Simulation summary

Crystal, Symmetry, System, measured, Method, Average volume per atom [Å^3/atom]
GeS2, P63mc, -, GeS2 (I-42d): volume = 22.88 Å³/atom (diffraction), vdW-DF-cx, 19.5
Cs2Pt(BrO3)6, R-3, -, -, r2SCAN meta-GGA, 17.3
Cs2Pt(IO3)6, R-3, -, -, r2SCAN meta-GGA, 17.1
Zn2FeTi2AsP6O24, R3, -, -, r2SCAN+U, 12.3
InGa3O6, P-1, -, -, r2SCAN meta-GGA, 11.4
ScGeTe3, P21/m, -, -, r2SCAN+rVV10, 29.8
Sc4Hf12N15F, Im-3m, no spin, -, r2SCAN meta-GGA, 11.6
ScMnGe, Pnma, -, -, r2SCAN meta-GGA, 17.4
TlY7Ta24N48, Cm, -, -, r2SCANh, 11.3
Ni2Se, Cmcm, -, -, r2SCAN meta-GGA, 16.0
sodium metatantalate (NaTaO3), Pnma, -, volume = 12.54 Å³/atom (diffraction), r2SCAN meta-GGA, 12.8
TmAgTe2, P3m1, -, -, r2SCAN+rVV10, 30.6